| Compound | Symmetry | Case | Theory | Remark | Result | expt. |
|---|---|---|---|---|---|---|
| monoclinic Mg2Sn2S3Se | Cm | - | LDA | doubtful | average electron effective mass 0.33 mₑ | - |
| CdMgCl4 | C2/m | - | PBE+D3(BJ) | - | low-frequency dielectric constant 6 | - |
| NaFeSn2O6 | C2/c | +1.6% biaxial strain in the (001) plane, other dimensions held | r²SCAN | not the ground state | mean distance to the closest neighbouring atom 2.034 Å; minimum first-shell distance around Fe 2.023 Å; longest Fe bond length in the first coordination shell 2.078 Å | - |
| tetragonal LuFe2Pb2 | I4/mmm | - | PBEsol | - | heat of formation 0.2 eV/atom | - |
| trigonal ordered Mg0.5Zn0.5O | P3m1 | uniaxial ε_[0001] = -3%, ε⊥ = 0 | SevenNet-l3i5 (machine-learned potential) | - | lowest zone-centre optic mode frequency (negative when imaginary) 132.2 cm^-1 | - |
| orthorhombic RbCaBr2I | Pmma | - | PBE | - | volume 41 A^3/atom | - |
| hexagonal ordered K0.5Li0.5Te | P63/mmc | - | PBE+D4 | without LO-TO splitting | highest optical phonon frequency at Γ 191 cm^-1 | - |
| cubic TiWCo4 | F-43m | - | WC | - | net magnetization 0.0 Bohr magnetons per atom | - |
| NaBiSn2O6 | P4mm | - | r²SCAN | - | heat of formation -1.7 eV/atom | - |
| WMoTe4 | - | sheet, +1.6% biaxial strain in its plane | HSE06 | - | E_vac − E_VBM 5.2 eV | - |
| cubic tungsten phosphide | Fm-3m | under an applied pressure of 2.5 GPa | LDA (VWN) | doubtful: it includes the strain energy of another functional's geometry | ΔH relative to the WC structure type 845.6 meV atom⁻¹ | - |
| tetragonal RbAgO | P4/nmm | - | revPBE+D3(BJ) | without LO-TO splitting | highest optical phonon frequency at Γ 541 cm^-1 | - |
| rhombohedral LiAu2PbSn2 | R3m | - | MACE-MPA-0 (machine-learned potential) | - | lowest zone-centre optic mode frequency (negative when imaginary) 30.87 cm^-1 | - |
| rhombohedral CdCu3SnSiO8 | R3m | (0001) in-plane biaxial strain of -1% | HSE06 | - | theoretical electronic band gap 3.0 eV | - |
| rhombohedral Zn2InAl3O8 | R-3m | sheared by +3.6% between the [1-100] and [0001] axes | r2SCANh | - | theoretical electronic band gap 4.3 eV | - |
| Ga2Sb4Te9 | - | nanosheet | PBEsol | - | E_vac − E_CBM 4.5 eV | - |
| monoclinic ordered CdS0.75Se0.25 | Pm | - | PBEsol | - | mass density 5.059 g cm⁻³; mean distance to the closest neighbouring atom 2.537 Å; lattice constant a 6.798 Å; b-axis lattice constant 4.174 Å; unit-cell edge length c 7.229 Å; lattice parameter β (conventional cell) 90.03 degrees | - |
| double perovskite MgLa2ZrO6 | - | - | PBEsol | doubtful | directional harmonic mean hole mass ⟨1/mh*⟩⁻¹ 1.764 mₑ | - |
| bct silicon | I4/mmm | - | r²SCAN | - | second-order elastic constant C33 198.7 GPa; second-order elastic constant C44 54.86 GPa; νH 0.260; empirically estimated Vickers hardness 7.624 GPa; polycrystalline P-wave velocity 8.437 km s⁻¹; S-wave velocity of the polycrystalline material 4.807 km s⁻¹ | Si (Fd-3m): Poisson's ratio = 0.27 (298 K), Vickers hardness = 12 GPa, longitudinal speed of sound = 9.04 km/s, transverse speed of sound = 5.33 km/s |
| monoclinic Ga2AlP3 | Cm | - | HSE06 | doubtful: it includes the strain energy of another functional's geometry | E − E(Imm2 ordering) -0.151 meV atom⁻¹ | - |
| hexagonal Ta4Al3C6 | P63/mmc | - | PBEsol | - | DOS within ~0.4 eV of EF 0.192 states/eV per atom | - |
| La3GdPt4Bi4 | P-43m | +1.5% uniaxial strain along [001] | PBE | - | maximum local spin moment 6.957 Bohr magnetons; E(ε) − E(0) 1.996 meV atom⁻¹; uniaxial tensile stress (negative in compression) 1.524 GPa | - |
| hexagonal nickel(II) telluride | - | - | SevenNet-l3i5 (machine-learned potential) | - | lowest zone-centre optic mode frequency (negative when imaginary) 12.69 cm^-1 | - |
| orthorhombic ordered Ti0.5Zr0.5O2 | Cmmm | - | PBE | - | mass density 4.734 g cm⁻³; mean distance to the closest neighbouring atom 2.006 Å; lattice constant a 6.708 Å; b-axis lattice constant 6.779 Å; unit-cell edge length c 3.133 Å; mean Zr-site bond distance (CN = 6) 2.100 Å | Ti0.5Zr0.5O2 (orthorhombic, Pbcn): density = 5.15 g/cm³ (theoretical density from unit cell) |
| hcp palladium | P63/mmc | starting from hexagonal close packing | PET-OMAD-S (machine-learned potential) | - | incompressibility 196 GPa | Pd (fcc, Fm-3m): bulk modulus = 193.1 GPa (298 K, derived from single-crystal elastic constants) |
| monoclinic WMo3S6Se2 | Cm | under an applied pressure of 3 GPa | LDA | - | directional harmonic mean hole mass ⟨1/mh*⟩⁻¹ 0.646 mₑ | - |
| monoclinic In2MnFeO6 | P21/c | - | PBE+U | - | net magnetization 0.0 Bohr magnetons per atom | - |
| ScInN2 | P3m1 | - | PW91 | doubtful | directional harmonic mean hole mass ⟨1/mh*⟩⁻¹ 0.559 mₑ | - |
| orthorhombic H2Cd2SiO5 | Imm2 | - | PBEsol | - | volume 14 A^3/atom | - |
| monoclinic manganese iodide | C2/m | +1.2% axial strain in the [010] direction | LDA | doubtful | average electron effective mass 1.33 mₑ | - |
| rhombohedral AgCo | R-3m | - | EAM (force field) | - | volume 14 A^3/atom | - |
| monoclinic Hf2ZrTiO8 | P2/m | - | WC | - | average electron effective mass 1.44 mₑ | - |